Q: What does SevenNet-0 (machine-learned potential) give for RuCuAl in Fmmm (remark: doubtful: it relaxed to a cell whose proportions differ from the given one's by over 8%; without LO-TO splitting)?
A: The maximum zone-center phonon frequency (no LO-TO splitting) is 409 cm^-1.

Experiment gives LaNbO4 (C2/c) a highest zone-centre phonon of 803 cm⁻¹ (at room temperature, by Raman spectroscopy, on a polycrystal).
Task: estimate the r²SCAN result for LaNbO4 in P21/c (remark: without LO-TO splitting).
Answer: maximum zone-center phonon frequency (no LO-TO splitting) 810 cm^-1

Task: estimate the HSE06 result for MgCd3S3Se in P3m1 (at 4 gigapascals) (remark: without LO-TO splitting).
Answer: maximum zone-center phonon frequency (no LO-TO splitting) 344 cm^-1

Task: estimate the PBEsol result for In5GaSb6 in P-4m2 (remark: without LO-TO splitting).
Answer: maximum zone-center phonon frequency (no LO-TO splitting) 197 cm^-1

Task: estimate the MEAM (force field) result for A15 V3Pt (+1.5% axial strain along [110] at fixed cross-section) (remark: without LO-TO splitting).
Answer: maximum zone-center phonon frequency (no LO-TO splitting) 262 cm^-1

Task: estimate the PET-MAD-S 1.6 (machine-learned potential) result for In3GaP3As in Pm (at 2 GPa) (remark: without LO-TO splitting).
Answer: maximum zone-center phonon frequency (no LO-TO splitting) 355 cm^-1

Q: What does HSE06 give for In3Al3Sb2As4 in P3m1 (remark: without LO-TO splitting)?
A: The maximum zone-center phonon frequency (no LO-TO splitting) is 371 cm^-1.

In the lab, Cu3SbS4 (I-42m) shows a highest zone-centre phonon of 344 cm⁻¹ (film, Raman).
Q: What does r²SCAN give for famatinite Cu3SbS4 (uniaxial strain ∥ [100]: -1%) (remark: without LO-TO splitting)?
A: The maximum zone-center phonon frequency (no LO-TO splitting) is 318 cm^-1.